When TaWNb2C4 (P3m1) is calculated with r2SCAN+SOC, the average volume per atom is 11 Å³/atom. When AgNaO (#67) is calculated with MACE-MPA-0 (machine-learned potential), the average volume per atom is 16 Å³/atom. As measured, AgNaO (I-4m2) has a volume of 17.37 Å³/atom (diffraction). We ran BEEF-vdW on MoVS2Se2 (P3m1) (at 1 GPa) and found that its average volume per atom is 20 Å³/atom. When IrNiSi4 (#166) is calculated with LDA, the average volume per atom is 14 Å³/atom.